Computed values

At the MACE-MPA-0 (machine-learned potential) level, ScAlO3 (R32) shows a lowest optical phonon at the zone centre (negative if imaginary) of 199.4 cm⁻¹.

At the BLYP level, Nb4CN3 (Amm2) (Amm2 order) shows a calculated band gap of 0.00 eV.

At the PBEsol level, HfZr₂O₆ (I4/mmm) shows an elastic constant C33 of 564.1 GPa and an elastic constant C44 of 69.41 GPa.

According to PBE, InGa₂PSb₂ (Imm2) has a volume of 29.0 Å³ per atom.

At the PBE level, TaWN₂ (P3m1) shows a density of states within about 0.2 eV of the Fermi level of 0.776 states/eV per atom and a mean Fermi velocity of 2.667 10⁵ m/s.

According to PBE, ordered AlP₀.₂As₀.₈ (I-4) (-4.5% (001) biaxial strain) has a calculated smallest direct gap of 1.539 eV.

At the LAK level, Ti₃PdSi₄ (Pm) (-2% (001) biaxial strain) shows a density of states within about 0.2 eV of the Fermi level of 0.555 states/eV per atom.

At the r2SCAN level, YSc₂N₃ (Cmcm) (-2.25% axial strain along [010] at fixed cross-section) shows a calculated band gap of 0.90 eV.

According to r2SCAN, Li5Sn2Ni5O12 (C2) has a net moment of 0.38 μB per atom.

According to PW91, SbBN₂ (P3m1) has a density of states within about 0.2 eV of the Fermi level of 0.232 states/eV per atom and a mean Fermi velocity of 4.406 10⁵ m/s.

According to RPBE, MgZnO2 (I41/amd) (+1% uniaxial strain along [100]) has a calculated band gap of 2.05 eV. In the lab, Mg0.5Zn0.5O (alloy) shows a band gap of 4.5 eV (film).

At the PBEsol level, ordered Si₀.₅Ge₀.₅ (R-3m) (+0.75% (0001) biaxial strain) shows a hole mass (harmonic mean over directions) of 0.095 m_e, an energy relative to the unstrained cell of 1.438 meV/atom and a mean in-plane stress, positive in tension of 1.415 GPa.

According to LDA, Ge2C (P-3m1) has a density of states within about 0.2 eV of the Fermi level of 0.251 states/eV per atom.

At the PET-OMAD-S+D3(BJ) (machine-learned potential) level, 3R-WS₂ (-1.2% (0001) biaxial strain) shows a volume of 16.2 Å³ per atom. Experiment gives unstrained WS2 (R3m) a volume of 17.74 Å³/atom (diffraction).

At the SevenNet-0 (machine-learned potential) level, VMnCoAl (F-43m) (on the lattice of NbMnCoAl) (remark: without LO-TO splitting) shows a top optical phonon of 267 cm⁻¹.

According to PBE, Sr₂RuSnO₆ (C2/m) (+2% (100) biaxial strain) has a lattice constant a of 9.823 Å, a lattice constant b of 5.798 Å, a lattice constant c of 5.887 Å, a density of 6.024 g/cm³, a mean distance to the nearest neighbour of 2.133 Å and a shortest distance from O to its first shell of neighbours of 2.012 Å.

According to PET-OMat-S (machine-learned potential), RuPtNi₂ (R-3m) has a shear modulus (Hill average) of 104.9 GPa, a Young's modulus (Hill average) of 272.9 GPa, an elastic constant C11 of 405.6 GPa, an elastic constant C12 of 164.9 GPa, an elastic constant C13 of 130.9 GPa and an elastic constant C33 of 387.5 GPa.

According to PBE0@PBE, Nb₂O₅ (Pmmn) has a calculated smallest direct gap of 5.511 eV. Measurements on Nb2O5 (orthorhombic, Pbam) find a band gap of 3.5 eV.

According to revPBE, HgSnN₂ (R3m) (+1.2% axial strain in the [11-20] direction) has a density of states within about 0.2 eV of the Fermi level of 0.244 states/eV per atom, a mean Fermi velocity of 1.921 10⁵ m/s, an energy relative to the unstrained cell of 0.398 meV/atom and a uniaxial stress, positive in tension of 0.686 GPa.

At the GFN1-xTB (tight binding) level, RuCo₂Ni₂Si₁₀ (I4mm) (-2.25% (001) biaxial strain) (remark: doubtful: it relaxed to a cell whose proportions differ from the given one's by over 8%) shows an energy relative to the unstrained cell of 3.207 meV/atom and a mean in-plane stress, positive in tension of -1.614 GPa.

According to PBEsol, ordered In₀.₅Ga₀.₅S₀.₅Te₀.₅ (Pmn2₁) (+1.5% axial strain in the [100] direction) has a calculated smallest direct gap of 0.869 eV.

According to rVV10, Sn2S3Se (P3m1) has an energy of formation of -0.44 eV per atom.

At the PET-OMat-S (machine-learned potential) level, SrGa₂ (P6/mmm) shows a volume of 26.4 Å³ per atom.

At the LDA level, TiMoPt₃Co₃ (P-4m2) shows a net moment of 0.11 μB per atom.

According to r2SCAN, KH₂N (I-4) (under 2 GPa pressure) has a volume of 16.1 Å³ per atom. As measured, KH2N (P21/m) at ambient pressure has a volume of 13.86 Å³/atom (diffraction).

According to PBEsol, ordered AlTa₀.₅Nb₀.₅O₄ (Cm) has a bulk modulus of 190 GPa.

At the LDA level, B1 MgO (+3% (111) biaxial strain) shows an energy relative to the unstrained cell of 19.53 meV/atom and a mean in-plane stress, positive in tension of 10.74 GPa.

According to MACE-MPA-0 (machine-learned potential), In₂GaSb₃ (C222₁) has a bulk modulus of 43 GPa.

At the PBEsol level, GaAl₂As₃ (P3m1) shows a calculated smallest direct gap of 1.010 eV.

According to PBE+D3(BJ), AlCl₃ (C2/m) (-1% axial strain in the [010] direction) has a calculated smallest direct gap of 5.239 eV.

At the vdW-DF-cx level, TiCl4 (P2/c) shows a calculated band gap of 2.41 eV.

According to PBE, EuPd₂Ge₂ (P4/nmm) has a lattice constant a of 4.364 Å, a lattice constant c of 10.28 Å, a density of 8.651 g/cm³, a mean distance to the nearest neighbour of 2.683 Å, a shortest distance from Pd to its first shell of neighbours of 2.499 Å and a longest distance from Pd to its first shell of neighbours of 2.556 Å.